{"formula": "SnSiO4", "sg": "Pmn2_1", "case": "(001)-plane biaxial strain: -2.4%", "xc": "PET-MAD-S 1.6 (machine-learned potential)", "mean atomic volume [Å3/atom]": 9.7}
{"formula": "Hf5Pt3Si8", "sg": "Pm", "case": "lattice fixed to that of Ti5Pt3Si8", "xc": "DFT (PBEsol)", "mean density of states in a window of roughly ±0.4 eV centred on EF [states/eV per atom]": 0.354}
{"formula": "antifluorite Rh2P", "xc": "DFT (PBEsol)", "mean density of states in a window of roughly ±0.2 eV centred on EF [states/eV per atom]": 0.310, "average band velocity magnitude at EF [10⁵ m/s]": 8.773, "shear modulus (VRH average) [GPa]": 96.30, "E_Hill [GPa]": 256.6, "elastic constant C11 [GPa]": 525.0, "elastic constant C12 [GPa]": 120.7}
{"formula": "orthorhombic NiGe", "sg": "Pnma", "case": "(001)-plane biaxial strain: -0.75%", "xc": "DFT (PBE)", "computed energy gap [eV]": 0.00}
{"formula": "Sr2TiZrO6", "sg": "P4/mmm", "xc": "DFT (PBEsol)", "remark": "doubtful", "conduction-band effective mass [m₀]": 0.66}
{"formula": "V2PAsS6", "sg": "Cm", "xc": "DFT-LDA", "magnetic moment per atom [μ_B/atom]": 0.40}
{"formula": "trigonal YOF", "case": "starting from the C2/m structure", "xc": "WC", "computed lowest direct band-gap energy E_dir [eV]": 4.930, "lab value": "band gap 7.2 eV (powder)"}
{"formula": "YCl", "sg": "R-3m", "xc": "r2SCAN+D3(BJ)", "remark": "doubtful: the average over energy may be far from the value at the Fermi level itself, and can even change the other way", "mean density of states in a window of roughly ±0.2 eV centred on EF [states/eV per atom]": 1.810}
{"formula": "wurtzite InP", "sg": "P63mc", "case": "+1.5% uniaxial strain along [0001]", "xc": "GW (G0W0@LDA)", "computed energy gap [eV]": 0.92, "lab value": "InP (P63mc): band gap 1.42 eV (nanostructure, 300 K, photoluminescence)"}
{"formula": "Mg2Cd2Te3Se", "sg": "C2", "case": "-1.5% equibiaxial strain in (001), other strain components zero", "xc": "PW91", "directionally averaged hole effective mass (harmonic mean) [m₀]": 0.305}
{"formula": "Pt5TlPb", "sg": "P4/mmm", "xc": "BLYP", "mean density of states in a window of roughly ±0.2 eV centred on EF [states/eV per atom]": 0.438}
{"formula": "Fe4Co2PtNi", "sg": "C2/m", "case": "(001)-plane biaxial strain: -1%", "xc": "PET-OMat-S (machine-learned potential)", "total energy per atom referenced to zero strain [meV per atom]": 2.575, "average in-plane normal stress (+ tensile, − compressive) [GPa]": -3.562}